DFT results

Hf2Zr3C5 in R-3m, #166; r2SCAN; energy of formation: -1.11 eV per atom
GeTi3O8 in C222, #21; PBEsol; calculated band gap: 2.38 eV
AlB2P2Sb in P3m1, #156; GLLB-SC; calculated smallest direct gap: 0.813 eV
SbIn in C2/m, #12; PBEsol (remark: without LO-TO splitting); top optical phonon: 96 cm⁻¹ [experimental value: SbIn (zincblende, F-43m): highest zone-centre phonon 179.6 cm⁻¹ (300 K, polarized micro-Raman)]